When Cu2HgSiSeS2Te [Cm] (under uniaxial strain of +1% in the [001] direction) is calculated with DFT (PBEsol), the average volume per atom is 21.7 A^3/atom.
We ran HSE06+D3 on gamma-GaSe and found that its average volume per atom is 24.9 A^3/atom. Experiment gives GaSe (P63/mmc) a volume of 24.13 Å³/atom (diffraction).
When Ca5Ga2N4 [Cmce] is calculated with DFT (PBEsol), the average volume per atom is 17.1 A^3/atom.
We ran rev-vdW-DF2 on BiSc5Se6Te3 [P3m1] and found that its average volume per atom is 27.0 A^3/atom.
We ran PET-OMAD-S (machine-learned potential) on Cu7Tl [Fm-3m] and found that its average volume per atom is 12.8 A^3/atom.
We ran r2SCAN meta-GGA on Na2CdPbO4 [P2/m] and found that its average volume per atom is 13.2 A^3/atom.
When MnFeSe2F2 [Pm] is calculated with rev-vdW-DF2, the average volume per atom is 16.6 A^3/atom.
We ran DFT (PBEsol) on Hf3Ir [Pm-3n] and found that its average volume per atom is 18.6 A^3/atom.
When ordered PtGe0.5Sn0.5 [Fdd2] is calculated with PET-OMat-S (machine-learned potential), the average volume per atom is 19.1 A^3/atom.
When BaGa2HfO6 [R-3] is calculated with HSE06 hybrid DFT, the average volume per atom is 15.0 A^3/atom.
We ran WC on KAg2SbCl6 [R3] and found that its average volume per atom is 29.3 A^3/atom.
When IrRhGa4 [P4/mmm] is calculated with r2SCAN meta-GGA, the average volume per atom is 16.8 A^3/atom.
We ran HSE06 hybrid DFT on SrHfN2O8 [P-3] and found that its average volume per atom is 11.6 A^3/atom.
When AsSeO [I4/mmm] is calculated with mBEEF, the average volume per atom is 16.5 A^3/atom.
When Sc2Ru3Co [R-3m] (under uniaxial strain of -1% in the [0001] direction) is calculated with DFT (PBEsol), the average volume per atom is 15.1 A^3/atom.
We ran DFT (PBEsol) on In4Ga2AlAs7 [C2] and found that its average volume per atom is 25.7 A^3/atom.
We ran HISS on LuRuZn4 [F-43m] and found that its average volume per atom is 15.1 A^3/atom.
We ran DFT (PBEsol) on Mg4Hf4Cu3AgIn4 [P-43m] and found that its average volume per atom is 18.6 A^3/atom.
When La2Pt2Pd4B [I4/mmm] (-1% biaxial strain in the (001) plane) is calculated with PET-MAD-S 1.6 (machine-learned potential), the average volume per atom is 17.4 A^3/atom.
When Ru4Cu [Immm] (under biaxial strain of +2.4% in the (001) plane) is calculated with r2SCAN meta-GGA, the average volume per atom is 13.7 A^3/atom.
We ran r2SCAN meta-GGA on LiGeNO [Pmmn] and found that its average volume per atom is 8.7 A^3/atom.
We ran MACE-MPA-0 (machine-learned potential) on BaAgBi [P63/mmc] and found that its average volume per atom is 33.6 A^3/atom. In experiments on it, the volume is 32.17 Å³/atom (293 K, diffraction).
When CaGe2S3 [I4/mmm] is calculated with DFT-LDA, the average volume per atom is 19.7 A^3/atom.
When FePt6Ni [P4/mmm] is calculated with DFT (PBEsol), the average volume per atom is 14.1 A^3/atom.
We ran PET-OMAD-S (machine-learned potential) on ordered Ta0.25Nb0.75Ni2 [P3m1] and found that its average volume per atom is 12.5 A^3/atom.
We ran MACE-MPA-0 (machine-learned potential) on HfFeAl5 [P4/mmm] (under biaxial strain of -2.4% in the (110) plane) and found that its average volume per atom is 15.4 A^3/atom.
When Ta2W4Mo [R-3m] (-1.2% uniaxial strain along [0001]) is calculated with EAM (force field), the average volume per atom is 16.3 A^3/atom.
When Ba2IrNiZn6 [R-3m] (under uniaxial strain of -1% in the [1-100] direction) is calculated with DFT (PBEsol), the average volume per atom is 20.9 A^3/atom.
We ran vdW-DF on BaRhO6Cl [P312] and found that its average volume per atom is 15.5 A^3/atom.
We ran PET-OMat-S (machine-learned potential) on TiCo3Ni2 [Amm2] and found that its average volume per atom is 11.5 A^3/atom.
When LaY3Ag2 [P4/mmm] is calculated with HSE06 hybrid DFT, the average volume per atom is 28.3 A^3/atom.
When Al2Te3 [Imm2] is calculated with PBEsol+D3, the average volume per atom is 30.3 A^3/atom.